Measurements on Pt2Al3 (P-3m1) find a formation enthalpy of -475 kJ/mol (quoted from the de Boer and Pretorius compilations).
Task: estimate the r²SCANh result for Pt2Al3 in P-3m1, No. 164.
Answer: enthalpy of formation -1.16 eV/atom

When TiO2 (P42/mnm) is measured, the formation enthalpy is -944 kJ/mol (rutile, 298 K).
Q: What does revPBE give for rutile TiO2 in P42/mnm?
A: The enthalpy of formation is -2.85 eV/atom.